{"formula": "Sc6SSe4Te4", "case": "two-dimensional crystal", "xc": "DFT (LDA)", "remark": "doubtful: it includes the strain energy of another functional's geometry", "formation energy from the elements [eV per atom]": -1.50}
{"formula": "HfZrS2Se2", "sg": "P-3m1", "case": "+2% biaxial strain in the (0001) plane, other dimensions held", "xc": "PET-OMAD-S+D3(BJ) (machine-learned potential)", "remark": "without LO-TO splitting", "highest phonon wavenumber at q = 0 (without LO–TO splitting) [cm^-1]": 306}
{"formula": "rutile ruthenium oxide", "case": "ε_[001] = -1%, uniaxial", "xc": "optB88-vdW", "mean density of states in a window of roughly ±0.2 eV centred on EF [states/eV per atom]": 0.561, "total energy per atom referenced to zero strain [meV per atom]": 1.493, "σ_uniaxial (tensile > 0) [GPa]": -3.831}
{"formula": "cubic strontium tin oxide", "sg": "Pm-3m, No. 221", "xc": "DFT (LDA)", "formation energy from the elements [eV per atom]": -2.55}
{"formula": "tetragonal Ba2TiNbO6", "sg": "P4/mmm, No. 123", "case": "ε_[100] = +1%, uniaxial", "xc": "vdW-DF-cx", "volume per atom [Å³/atom]": 13.3}
{"formula": "trigonal W4MoCAs4", "sg": "P3m1, No. 156", "case": "(11-20) biaxial strain, ε∥ = -2.25%, ε⊥ = 0", "xc": "LAK", "mean density of states in a window of roughly ±0.2 eV centred on EF [states/eV per atom]": 0.323}
{"formula": "tetragonal LaLuAl2O6", "sg": "I-42m, No. 121", "case": "-0.75% biaxial strain parallel to (001)", "xc": "PET-OMat-S (machine-learned potential)", "volume per atom [Å³/atom]": 10.5}
{"formula": "spinel Co2TiO4", "sg": "Fd-3m", "xc": "hybrid DFT (HSE06)", "highest spin moment of any atom [μ_B]": 2.639, "measured": "Co2TiO4 (alloy, Fd-3m): ordered moment 2.11 μB (for Co, 1.6 K, neutron powder diffraction)"}
{"formula": "rhombohedral InGaPAs", "sg": "R3m, No. 160", "case": "-0.5% biaxial strain parallel to (0001)", "xc": "PET-OMat-S (machine-learned potential)", "lowest Γ-point phonon frequency excluding acoustic modes (imaginary reported as negative) [cm^-1]": 53.59}
{"formula": "rhombohedral ScYO3", "sg": "R3c, No. 161", "case": "ε_[0001] = -0.75%, uniaxial", "xc": "DFT (r2SCAN)", "volume per atom [Å³/atom]": 12.9}
{"formula": "rhombohedral Cs2CdSeSO6", "sg": "R3m, No. 160", "case": "pressurized to 1.5 GPa", "xc": "DFT (PBEsol)", "calculated energy band gap [eV]": 3.48}
{"formula": "rhombohedral SnPb4STe4", "sg": "R3m, No. 160", "xc": "DFT (LDA)", "formation energy from the elements [eV per atom]": -0.42}